Calculated properties

Task: estimate the PBE+D3(BJ) result for trigonal ordered SnSe1.25S0.75 (P3m1, #156).
Answer: volume per atom 24.3 Å^3/atom

Task: estimate the PBE+D3 result for Cs2LiBiBr6 (Fm-3m) (+0.5% uniaxial strain along [111]).
Answer: volume per atom 35.6 Å^3/atom

Q: What does MACE-MPA-0 (machine-learned potential) give for MgZn2O3 (Cmc21) (Cmc21 order with 44% unlike pairs)?
A: The volume per atom is 12.3 Å^3/atom.

Q: What does DFT (PBE) give for Na2Sb2O3Se (Imm2)?
A: The volume per atom is 20.1 Å^3/atom.

Q: What does DFT (r2SCAN) give for orthorhombic ScPb2TaO6 (scandium lead tantalum oxide) (Pmm2, #25)?
A: The volume per atom is 13.8 Å^3/atom.

Q: What does DFT (PBE) give for trigonal ordered GaSb0.5As0.5 (P3m1, #156) (+2% equibiaxial strain in (0001))?
A: The volume per atom is 27.7 Å^3/atom.

Task: estimate the CHGNet 0.3.0 (machine-learned potential) result for orthorhombic FeCaOS (Cmc2_1, #36) (-0.5% equibiaxial strain in (001)) (remark: doubtful: it relaxed to a cell whose proportions differ from the given one's by over 8%).
Answer: volume per atom 18.1 Å^3/atom
In the lab, unstrained FeCaOS (P63mc) shows a volume of 17.29 Å³/atom (293 K, diffraction).

Task: estimate the DFT (PBE) result for hexagonal intermetallic CoZn (P-6m2, #187).
Answer: volume per atom 12.3 Å^3/atom

Q: What does MACE-MPA-0 (machine-learned potential) give for orthorhombic intermetallic LuVIn (Fmm2, #42) (-1.5% equibiaxial strain in (010))?
A: The volume per atom is 21.1 Å^3/atom.

Task: estimate the rev-vdW-DF2 result for rhombohedral ordered Sn0.5Ge0.5FI (R-3m, #166).
Answer: volume per atom 25.1 Å^3/atom

Q: What does DFT (PBEsol) give for Cs2AgInCl6 double perovskite (Fm-3m)?
A: The volume per atom is 28.0 Å^3/atom.
Measurements on it find a volume of 28.68 Å³/atom (213 K, diffraction).

Q: What does DFT (PBEsol) give for orthorhombic intermetallic Y2Mg3Ag5 (Amm2, #38)?
A: The volume per atom is 21.6 Å^3/atom.

Task: estimate the DFT (r2SCAN) result for monoclinic Ge6S3SeTe2 (C2/m, #12).
Answer: volume per atom 22.9 Å^3/atom

Q: What does DFT (PBE) give for orthorhombic Ir5Pd3Pb2Ge2 (iridium palladium lead germanide) (Pmm2, #25) (P = 4.5 GPa)?
A: The volume per atom is 16.2 Å^3/atom.

Q: What does DFT (PBE) give for orthorhombic HfSnO4 (hafnium tin oxide) (Cmmm, #65) ([010] axis strained uniaxially by -0.5%)?
A: The volume per atom is 12.6 Å^3/atom.

Task: estimate the DFT (PBEsol) result for cubic W2MnSi (tungsten manganese silicide) (Fm-3m, #225) (remark: not the ground state).
Answer: volume per atom 13.6 Å^3/atom